| formula | symmetry | case | theory | average volume per atom [Å³ per atom] | experiment |
|---|---|---|---|---|---|
| C16H11BrO | P21/c | at 1 GPa | r2SCAN+D3(BJ) | 9.6 | C16H11BrO (P21/c) at ambient pressure: volume = 10.64 Å³/atom (153 K, diffraction) |
| Zn8Ge | I4/mmm | - | r2SCAN meta-GGA | 14.9 | - |